Calculated properties

compound & space group & case & method & remark & result & measured \\
\hline
In$_{5}$P$_{3}$Sb$_{2}$ & I$\bar{4}$m2 & - & GGA-PBE & - & atomic volume 30.7 A^3/atom & - \\
TiCrCuSe$_{4}$ & Ima2 & - & BLYP & - & net magnetization 0.43 μB per atom & - \\
NbInPb$_{2}$O$_{6}$ & Amm2 & - & HSE06@PBE & - & calculated E$_{g}$^dir 4.021 eV & - \\
InGaN2 & P3m1 & +1% uniaxial strain along [0001] & revPBE & - & calculated energy gap 0.26 eV & In0.5Ga0.5N (alloy, wurtzite, P63mc): band gap = 1.75 eV (film, 295 K, optical absorption) \\
Hf$_{2}$PbBaO$_{6}$ & P4/mmm & - & MACE-MPA-0 (machine-learned potential) & - & formation energy -3.11 eV/atom & - \\
AlGaNP & P3m1 & - & GGA-PBE & without LO-TO splitting & highest phonon wavenumber at q = 0 (without LO–TO splitting) 682 cm⁻¹ & - \\
hexagonal AlYO$_{3}$ & P6$_{3}$/mmc & - & r²SCAN & without LO-TO splitting & highest phonon wavenumber at q = 0 (without LO–TO splitting) 874 cm⁻¹ & - \\
CuNaCs$_{2}$O$_{2}$ & C2/m & - & GGA-PBEsol & without LO-TO splitting & highest phonon wavenumber at q = 0 (without LO–TO splitting) 614 cm⁻¹ & - \\